{"compound": "Ga2TiS5", "space_group": "C2/m, #12", "method": "r2SCAN+rVV10", "volume per atom [A^3/atom]": 21.9}
{"compound": "HfMo2Mn", "space_group": "P1, #1", "method": "DFT-r2SCAN", "volume per atom [A^3/atom]": 17.3}
{"compound": "MnScTiO5", "space_group": "P-1, #2", "method": "r2SCAN+U", "volume per atom [A^3/atom]": 11.2}
{"compound": "TaPd2Ge3", "space_group": "Pmc21, #26", "method": "DFT-r2SCAN", "volume per atom [A^3/atom]": 16.3}
{"compound": "Sr3As4O12I2", "space_group": "R-3", "method": "r2SCAN+rVV10", "volume per atom [A^3/atom]": 17.2}
{"compound": "Li2C2O4·10H2O", "space_group": "P-1, #2", "method": "r2SCAN+rVV10", "volume per atom [A^3/atom]": 7.6}
{"compound": "CaCo2P2", "space_group": "I4/mmm", "method": "DFT-r2SCAN", "volume per atom [A^3/atom]": 14.1}
{"compound": "CaCl2F8", "space_group": "C2/m", "method": "DFT-r2SCAN", "volume per atom [A^3/atom]": 15.8}
{"compound": "Ta3Mo3C", "space_group": "P4/mmm, #123", "method": "DFT-r2SCAN", "volume per atom [A^3/atom]": 14.9}
{"compound": "Pt3P4", "space_group": "R-3m, #166", "method": "r2SCAN+rVV10", "volume per atom [A^3/atom]": 16.2}
{"compound": "V4As3", "space_group": "Cmcm, #63", "system": "treated as non-magnetic", "method": "DFT-r2SCAN", "volume per atom [A^3/atom]": 14.7, "observed": "V4As3 (C2/m): volume = 15.09 Å³/atom (diffraction)"}
{"compound": "ScB", "space_group": "I41/amd, #141", "method": "DFT-r2SCAN", "volume per atom [A^3/atom]": 14.7}
{"compound": "VSiO3", "space_group": "Cmcm, #63", "method": "r2SCAN+U", "volume per atom [A^3/atom]": 9.7}
{"compound": "Hf2Mo2C3", "space_group": "C2/m, #12", "method": "DFT-r2SCAN", "volume per atom [A^3/atom]": 12.7}
{"compound": "Mg3Sn", "space_group": "I4/mmm, #139", "method": "DFT-r2SCAN", "volume per atom [A^3/atom]": 22.4}
{"compound": "Gd2Mg2O5", "space_group": "R-3m", "method": "DFT-r2SCAN", "volume per atom [A^3/atom]": 13.2}
{"compound": "Ca3RuCu2", "space_group": "I41/amd", "method": "DFT-r2SCAN", "volume per atom [A^3/atom]": 29.9}
{"compound": "Mg3(BO3)(OH)3", "space_group": "P-6m2, #187", "method": "r2SCAN+rVV10", "volume per atom [A^3/atom]": 13.4, "observed": "Mg3(BO3)(OH)3 (P63/m): volume = 8.27 Å³/atom (diffraction)"}
{"compound": "Hf3Se4", "space_group": "Pnnm, #58", "method": "r2SCAN+rVV10", "volume per atom [A^3/atom]": 21.7}
{"compound": "β-Ga2Se3", "space_group": "Cc, #9", "method": "r2SCANh", "volume per atom [A^3/atom]": 25.1, "observed": "volume = 24.56 Å³/atom (diffraction)"}
{"compound": "KLaTe2", "space_group": "R-3m", "method": "SCAN", "volume per atom [A^3/atom]": 39.0, "observed": "volume = 38.36 Å³/atom (diffraction)"}
{"compound": "AgI", "space_group": "F-43m, #216", "method": "DFT-r2SCAN", "volume per atom [A^3/atom]": 35.5, "observed": "volume = 34.31 Å³/atom (diffraction)"}
{"compound": "BeInBS4", "space_group": "I-4, #82", "method": "DFT-r2SCAN", "volume per atom [A^3/atom]": 17.9}
{"compound": "KLaSi", "space_group": "P4/nmm", "method": "DFT-r2SCAN", "volume per atom [A^3/atom]": 44.5}